DFT results

Q: What does revPBE give for NbVN2 in P-6 (+1.5% biaxial strain in the (0001) plane)?
A: The near-Fermi-level density of states (DOS, window half-width ≈ 0.4 eV) is 0.190 states/eV per atom.

Q: What does SCAN give for barium calcium titanium oxide (BaCaTi<sub>2</sub>O<sub>6</sub>) in P4mm (remark: doubtful)?
A: The effective mass of electrons is 0.64 m₀.

Task: estimate the LDA result for AgNO<sub>3</sub> in R3c (-1% uniaxial strain along [0001]).
Answer: computed E<sub>g</sub> (direct) 1.631 eV

Task: estimate the LDA result for SnGeO<sub>4</sub> in P2<sub>1</sub>/c (+3% biaxial strain in the (001) plane).
Answer: hole effective mass (harmonic mean over directions) 3.319 m₀

Measurements on C (Fd-3m) find a band gap of 5.45 eV (diamond, undoped).
Q: What does B3LYP give for C in Fd-3m?
A: The computed VBM–CBM gap is 5.95 eV.

Task: estimate the vdW-DF-cx result for CdHgSSe in R3m (-1.5% biaxial strain in the (0001) plane).
Answer: strain energy E<sub>s</sub> 3.208 meV/atom and ⟨σ<sub>∥</sub>⟩ (tension positive) -1.252 GPa

Task: estimate the PET-MAD-S 1.6 (machine-learned potential) result for t-PtBi<sub>2</sub> (-3% biaxial strain in the (0001) plane, other dimensions held).
Answer: strain energy E<sub>s</sub> 19.32 meV/atom and ⟨σ<sub>∥</sub>⟩ (tension positive) -4.334 GPa

Q: What does r²SCAN give for Sc<sub>4</sub>Al<sub>3</sub>Ru intermetallic in Im-3m?
A: The K<sub>0</sub> is 100 GPa.

Q: What does PBEsol give for yttrium scandium indium nitride (YSc<sub>2</sub>In<sub>3</sub>N<sub>6</sub>) in C2?
A: The avg. NN distance at the In site (6 neighbors) is 2.334 Å.

Q: What does PBE0 give for V<sub>3</sub>GeTe<sub>5</sub>Se in Fmm2 (remark: doubtful: the k-points may have missed a band edge, or a crossing of bands)?
A: The computed VBM–CBM gap is 1.36 eV.

Q: What does LDA give for Pb<sub>4</sub>SnS<sub>3</sub>Te<sub>2</sub> in I4mm (+1.5% biaxial strain in the (001) plane)?
A: The volume per atom is 28.6 Å^3/atom.

Task: estimate the r²SCAN result for HfGeTiO<sub>6</sub> in Imm2 (on the lattice of HfZrTiO6).
Answer: mean NN distance 2.084 Å and avg. NN distance at the Ge site (8 neighbors) 2.121 Å

Measurements on unstrained SrTiO3 (cubic perovskite, Pm-3m) find a band gap of 3.2 eV.
Task: estimate the GW (G0W0 from PBE) result for cubic perovskite SrTiO<sub>3</sub> (+1.6% biaxial strain in the (001) plane, other dimensions held).
Answer: computed VBM–CBM gap 3.26 eV

Task: estimate the PBE result for SiZrSnS<sub>6</sub> in P3m1.
Answer: near-Fermi-level density of states (DOS, window half-width ≈ 0.2 eV) 0.328 states/eV per atom

When unstrained Zn3P2O8 (C2/c) is measured, the volume is 12.80 Å³/atom (diffraction).
Q: What does MACE-MPA-0 (machine-learned potential) give for Zn3P2O8 in C2/c (+2.4% uniaxial strain along [001])?
A: The volume per atom is 14.0 Å^3/atom.

Task: estimate the r²SCAN result for lead cadmium tin telluride (Pb<sub>2</sub>Cd<sub>2</sub>SnTe<sub>5</sub>) in R3m (-1.5% biaxial strain in the (0001) plane).
Answer: lattice parameter a 4.402 Å, unit-cell parameter c 55.50 Å, ρ 7.468 g/cm^3, mean NN distance 3.125 Å, minimum distance from Pb to its nearest neighbors 3.218 Å and d<sub>max</sub> from Pb to its first coordination shell 3.232 Å

Q: What does SCAN give for tin titanium tantalum oxide (Sn<sub>2</sub>TiTaO<sub>6</sub>) in P4/mmm?
A: The near-Fermi-level density of states (DOS, window half-width ≈ 0.2 eV) is 0.338 states/eV per atom.

As measured, unstrained MgSiO3 (enstatite, Pbca) has a band gap of 8.8 eV (300 K, normal-incidence specular reflectance).
Q: What does r²SCAN give for clinoenstatite (MgSiO<sub>3</sub>) in P2<sub>1</sub>/c (+0.8% biaxial strain in the (010) plane)?
A: The computed E<sub>g</sub> (direct) is 5.579 eV.

In the lab, BaTiO3 (Pm-3m) shows a band gap of 3.41 eV (thermal gap from high-temperature equilibrium conductivity (above 600 C), conductivity minimum vs PO2).
Task: estimate the TPSS result for cubic BaTiO<sub>3</sub>.
Answer: computed E<sub>g</sub> (direct) 1.964 eV

Task: estimate the PET-OMat-S (machine-learned potential) result for a two-dimensional crystal of niobium sulfide (NbS<sub>2</sub>) (+2% biaxial strain in its plane).
Answer: lowest optical phonon frequency at Γ (imaginary shown as negative) 191.3 cm^-1

Task: estimate the HSE06 result for a two-dimensional crystal of iron iodide (FeI<sub>2</sub>) (+1% biaxial strain in its plane) (remark: not the ground state; doubtful: the run may have ended in a false, metastable or unconverged electronic or spin state).
Answer: computed VBM–CBM gap 0.00 eV

Task: estimate the MACE-MPA-0 (machine-learned potential) result for strontium zirconium hafnium oxide (Sr<sub>2</sub>ZrHfO<sub>6</sub>) in Amm2 (started as Amm2).
Answer: volume per atom 14.6 Å^3/atom

Task: estimate the MACE-MPA-0 (machine-learned potential) result for indium gallium oxide (InGaO<sub>2</sub>) in P6<sub>3</sub>/mmc (remark: doubtful: it includes the strain energy of another functional's geometry).
Answer: E<sub>form</sub> -1.51 eV atom⁻¹

Q: What does PBE give for TaSiC2 in P3m1?
A: The near-Fermi-level density of states (DOS, window half-width ≈ 0.2 eV) is 0.272 states/eV per atom.

Q: What does PBE give for KInH2O2 in Amm2?
A: The computed VBM–CBM gap is 1.19 eV.

Task: estimate the PET-OMat-S (machine-learned potential) result for tetragonal Sr<sub>2</sub>MgWO<sub>6</sub> (+2% biaxial strain in the (001) plane).
Answer: strain energy E<sub>s</sub> 6.635 meV/atom and ⟨σ<sub>∥</sub>⟩ (tension positive) 3.984 GPa

Task: estimate the PBEsol result for a sheet of HfZrSe2Te2 (+1.5% biaxial strain in its plane).
Answer: strain energy E<sub>s</sub> 3.112 meV/atom and average in-plane stress (tensile positive) 0.923 N/m

Q: What does r²SCAN give for rubidium lanthanum tin sulfide (RbLaSn<sub>2</sub>S<sub>6</sub>) in P4/mmm (remark: doubtful: it includes the strain energy of another functional's geometry)?
A: The E<sub>form</sub> is -1.02 eV atom⁻¹.

In the lab, unstrained WS2 (P63/mmc) shows a volume of 17.68 Å³/atom (diffraction).
Q: What does vdW-DF-cx give for WS2 in P63/mmc (+3.6% biaxial strain in the (0001) plane)?
A: The volume per atom is 18.8 Å^3/atom.

Q: What does PBE+D3(BJ) give for MoReS<sub>3</sub>Te in P3m1 (at 1 GPa)?
A: The net magnetization is 0.06 μB/atom.

Experimentally, Te (P3121) has a C13 of 26 GPa, a C33 of 71.7 GPa (single crystal), a C44 of 30.94 GPa (single crystal), a Poisson's ratio of 0.33 (hexagonal), a longitudinal speed of sound of 2610 m/s (hexagonal, 293 K) and a transverse speed of sound of 1.41 km/s (polycrystal, 98% dense, ultrasonic pulse-echo).
Task: estimate the revPBE result for Te-I (remark: doubtful: it relaxed to a cell whose proportions differ from the given one's by over 8%).
Answer: elastic tensor component C<sub>13</sub> 10.57 GPa, elastic tensor component C<sub>33</sub> 49.26 GPa, elastic tensor component C<sub>44</sub> 19.04 GPa, ν<sub>H</sub> 0.161, longitudinal sound speed in the polycrystalline material 1.982 km/s and speed of sound (shear waves, polycrystal) 1.259 km/s

Q: What does PBEsol give for PbZnSSe in R3m?
A: The ρ is 5.754 g/cm^3, the mean NN distance is 2.491 Å, the lattice parameter a is 4.045 Å, the unit-cell parameter c is 23.44 Å and the avg. NN distance at the Pb site (4 neighbors) is 2.867 Å.